Computed values

Compound  Space group  System  Theory  Remark  Result  experimental value
monoclinic PbZrO3(010)  P2_1/c, monoclinic  11.1 Å film  GGA-PBEsol  -  ionisation energy 5.03 eV  -
tetragonal HfV2WO10  P4, tetragonal  neutral oxygen interstitial, 28-atom cell, from the pure elements  vdW-DF-cx  doubtful: it includes the strain energy of another functional's geometry  energy of formation 0.03 eV  -
cubic NiSbTe(001)  P2_13, cubic  9.4 Å film  PBEsol+DMFT  -  maximum long-time d-shell magnetic moment in the paramagnetic phase 0.111 μ_B; maximum instantaneous local moment of a d shell 0.999 μ_B; effective mass enhancement 1.209  -
RuCuAl  F-43m  Mo substituting for Ru, 6.25% Mo  TM  -  maximum local spin moment 0.808 μ_B  -
monoclinic Al5N4As  Cm, monoclinic  neutral vacancy on the nitrogen sublattice (site 1 of 2), 30-atom cell, from the pure elements  GGA-PBEsol  -  energy of formation 4.07 eV  -
CsRbHgSn  Amm2  neutral Cs vacancy, 32-atom cell  SOGGA  doubtful: the moment doesn't fit the electron count, so bands are partly filled on this k-mesh  net μ_spin per cell 0.745 μ_B; maximum local spin moment 0.052 μ_B  -
monoclinic Si2SSe3  C2/m, monoclinic  -  rVV10  -  volume per atom 27.2 Å^3/atom  -
NbFe4B2  -  (100) film, about 8 Å thick (on the ordered crystal's own axes)  GGA-PBEsol  -  calculated Eg 0.00 eV  -
hexagonal Sc10Sn3Sb3  P-62m, hexagonal  neutral vacancy on the tin sublattice, 32-atom cell, from the pure elements  HSE  doubtful: it includes the strain energy of another functional's geometry  energy of formation 3.66 eV  -
tetragonal Fe4CoAl  P4/mmm, tetragonal  -  GGA-PBEsol  -  bulk modulus B 197 GPa  -
rhombohedral LaIrAl2(11-20)  R3m, rhombohedral  8.7 Å film  DFT-LDA  -  average DOS within approximately ±0.2 eV of the Fermi level 0.565 states/eV per atom  -
La3Ag2Zn  P4/mmm  (110) surface, 10.6 Å film  GGA-PBEsol  -  electron work function 2.87 eV  -
tetragonal BaFe2Se4(100)  I4/m, tetragonal  3.8 Å film  r²SCAN  -  magnetization M 0.86 μB per atom  -
monoclinic SrSeO4(001)  P2_1/c, monoclinic  3.5 Å film  HSE  -  γ_surf 0.34 J m-2  -
trigonal SiBi4Te7  P-3m1, trigonal  -  rVV10  -  bulk modulus B 35 GPa  -
Y2VAsO8  I-4m2  -  DFT-LDA  -  bulk modulus B 153 GPa  -
YB6  Pm-3m  -  r²SCAN  -  lattice parameter a 4.089 angstrom; density 3.735 g/cm^3; mean nearest-neighbor separation 1.824 angstrom; closest atom–atom distance 1.627 angstrom  a = 4.102 Å (CaB6 type, polycrystal, prepared by borothermal method), density 3.7 g/cm³
tetragonal LaVO4  I41/amd  -  HSE  -  lattice parameter a 7.465 angstrom; cell parameter along the c axis 6.511 angstrom  a = 7.457, c = 6.548 Å (powder)
monoclinic Li2Y2IBr7  Cm, monoclinic  -  HSE06+D3  -  calculated Eg 3.74 eV  -
tetragonal BeCuS2  P-4m2, tetragonal  -  MACE-MPA-0 (machine-learned potential)  doubtful: the cell and its end members may not have kept one structure  mixing energy relative to BeS and CuS in the F-43m structure 67.61 meV/atom  -
tetragonal Au4GaSnSb2  I4/mmm, tetragonal  neutral antimony antisite on the gold site (next to 1 Ga, 4 Sb and 1 Sn), 32-atom cell, from the pure elements  HSE  doubtful: it includes the strain energy of another functional's geometry  energy of formation 0.05 eV  -
trigonal In2AlPSb2  P3m1, trigonal  neutral indium antisite on the aluminum site (next to 4 Sb), 48-atom cell, from the pure elements  GGA-PBEsol  -  energy of formation 0.19 eV  -
tetragonal CaMgSb(100)  I4/mmm, tetragonal  6.6 Å film  HISS  -  average DOS within approximately ±0.2 eV of the Fermi level 0.320 states/eV per atom  -
orthorhombic CaCu3O4  Cmmm, orthorhombic  yttrium at the calcium position, 1 in 4  r2SCAN+D3(BJ)  doubtful: the moment doesn't fit the electron count, so bands are partly filled on this k-mesh  net μ_spin per cell 3.953 μ_B; maximum local spin moment 0.537 μ_B  -
monoclinic Mo2AsS2(010)  P2_1/m, monoclinic  9.5 Å film  SevenNet-l3i5 (machine-learned potential)  -  γ_surf 1.00 J m-2  -
LaCu2GaSn  P4/nmm  (100) surface, 8.7 Å film  GGA-PBEsol  -  average DOS within approximately ±0.2 eV of the Fermi level 0.723 states/eV per atom  -
AgF2  I4/mcm  -  vdW-DF-cx  -  volume per atom 14.0 Å^3/atom  AgF2 (Pbca): volume 13.80 Å³/atom (diffraction)
Bi2InSbTe6  Imm2  (010) surface, 6.3 Å film  BEEF-vdW  doubtful: it includes the strain energy of another functional's geometry  γ_surf 0.17 J m-2  -
In2SiS3  P-1  sheet, 2 layers  DFT-LDA  -  electron effective mass m* 0.85 mₑ  -
hexagonal YbAgBi  P6_3mc, hexagonal  indium at the bismuth position, 1 in 12  MS-PBEl  doubtful: it includes the strain energy of another functional's geometry  substitution energy E_sub 0.79 eV  -
orthorhombic TiAl2(001)  Pmmn, orthorhombic  8.4 Å film  DFT-LDA  doubtful: it includes the strain energy of another functional's geometry  γ_surf 1.67 J m-2  -
tetragonal Fe2Ir9Ni  P4/mmm, tetragonal  palladium at the nickel position, 1 in 4  GGA-PBEsol  doubtful  lattice parameter a 3.766 angstrom; cell parameter along the c axis 11.30 angstrom; average distance from the dopant site to its 12 nearest neighbors 2.706 angstrom; ΔV_atom/V_atom 1.386 %  -